First-principles data

formula & symmetry & case & method & remark & result & observed \\
\hline
PuRb2O2Br4 & C2/m & - & HSE & - & theoretical band gap 2.09 eV & - \\
Ga5N4As & R3m & P at the N position (site 2 of 4), 1 in 16 & N12 & - & density of states within about 0.4 eV of the Fermi level 0.083 states/eV per atom & - \\
Hf2Pd3Ag & P4mm & - & PET-OMat-S (machine-learned potential) & - & volume 17.5 Å³ per atom & - \\
Sn6Cu5Au & R-3 & - & r²SCAN & - & lattice constant a 7.245 Å; lattice constant c 15.32 Å; density 8.777 g/cm³; mean distance to the nearest neighbour 2.594 Å; shortest distance between two atoms 2.506 Å & - \\
Sc2Rh6B & Fm-3m & (111) surface, 9.1 Å film & HSE & - & theoretical band gap 0.00 eV & - \\
Ti2Mo3 & R-3m & (11-20) surface, 6.6 Å film & HSE & - & density of states within about 0.2 eV of the Fermi level 0.743 states/eV per atom & - \\
AlPtCoTi & R3m & Nb at the Ti position, 1 in 8 & HSE & - & theoretical widest gap near the Fermi level 0.434 eV; theoretical gap between filled and empty levels 0.000 eV & - \\
NbVO4 & C2/m & (110) facet, 11.0 Å film & vdW-DF & - & largest spin moment on one atom 1.813 μB & - \\
CoPdO2 delafossite & - & - & AM05 & - & theoretical band gap 0.00 eV & band gap = 0 eV (a metal, no gap) \\
MgO2 & Pa-3 & Bi substituting for Mg, 1 in 16 & DFT-LDA & - & substitution energy 5.33 eV & - \\
Cd6SnO8 & Fm-3m & neutral H interstitial, 30-atom cell & rVV10 & - & theoretical gap between filled and empty levels 0.000 eV & - \\
Al9Y2Ca & R-3m & W at the Ca position, 1 in 4 & PET-OMAD-S (machine-learned potential) & - & substitution energy 2.57 eV & - \\
Pb4S3Se & Cmmm & neutral Se-on-Pb antisite (site 3 of 4), 32-atom cell, from the pure elements & r2SCAN+rVV10 & doubtful: it includes the strain energy of another functional's geometry & defect formation energy 2.50 eV & - \\
MnS & I-4m2 & Fe at the Mn position, 1 in 16 & HSE & - & theoretical gap between filled and empty levels 3.212 eV; net spin moment of the cell 1 μB; largest spin moment on one atom 4.440 μB & - \\
zinc-blende GaP & - & Se at the Ga position, 1 in 16 & PBEsol+D3(BJ) & - & net spin moment of the cell 1 μB; largest spin moment on one atom 0.173 μB & - \\
Lu2O2Se & P63/mmc & (11-20) facet, 3.7 Å film & GGA-PBEsol & - & electron affinity 3.33 eV & - \\
RhCoCuAl3 & C2 & Ni substituting for Rh, 1 in 4 & SevenNet-l3i5 (machine-learned potential) & - & substitution energy 0.93 eV & - \\
cubic Laves phase Al2La & - & Ge at the Al position, 1 in 16 & r2SCAN+D3(BJ) & - & substitution energy -0.24 eV & - \\
Ga2Ir & P-62m & (10-10) facet, 18.4 Å film & GAM & - & density of states within about 0.2 eV of the Fermi level 0.399 states/eV per atom & - \\
Mg2CdZnO4 & Cm & (010) surface, 5.0 Å film & DFT-LDA & - & ionization potential 5.66 eV & - \\
AlTi & I41/amd & neutral Ti-on-Al antisite, 36-atom cell, Ti-rich & r²SCAN & - & defect formation energy 0.11 eV & - \\
Pd3AgSe6 & R3 & neutral Se-on-Pd antisite (site 2 of 3), 40-atom cell & GGA-PBEsol & - & density of states within about 0.4 eV of the Fermi level 0.475 states/eV per atom & - \\
L12 Rh3Nb & - & - & r²SCAN & - & density of states within about 0.4 eV of the Fermi level 0.585 states/eV per atom & - \\
Cu3Ag4 & I4mm & (100) facet, 7.1 Å film & HISS & doubtful: it includes the strain energy of another functional's geometry & surface energy 1.07 J/m² & - \\
SnGa5La3O14 & P321 & - & HSE & - & energy of formation -2.55 eV per atom & - \\
BiMnS2Br & C2/m & neutral S vacancy (4-fold site), 30-atom cell & r²SCAN & not the ground state & theoretical widest gap near the Fermi level 1.072 eV; theoretical gap between filled and empty levels 1.072 eV & - \\
ordered In0.5Ga0.5MnO3 & R3 & N at the O position (3-fold site), 1 in 24 & GGA-PBEsol & - & theoretical gap between filled and empty levels 0.000 eV & - \\
InCu2Ba & R-3m & (11-20) facet, 4.5 Å film & GGA-PBEsol & - & surface energy 0.82 J/m² & - \\
ordered Hf0.5Ti0.5NbO4 & Pmm2 & neutral Nb vacancy (site 1 of 2), 24-atom cell, from the pure elements & r²SCAN & - & defect formation energy 4.61 eV & - \\
CdBa2H6 & I4/mmm & neutral Ba-on-Cd antisite, 36-atom cell, from the pure elements & mBEEF & doubtful: it includes the strain energy of another functional's geometry & defect formation energy 1.11 eV & - \\
In3B2PAs4 & Imm2 & (100) surface, 5.7 Å film & r²SCAN & - & work function 4.76 eV & - \\
Ru6WV & P-6m2 & neutral vanadium-on-Ru antisite (site 1 of 2), 24-atom cell, from the pure elements & PET-MAD-S 1.6 (machine-learned potential) & - & defect formation energy -0.19 eV & - \\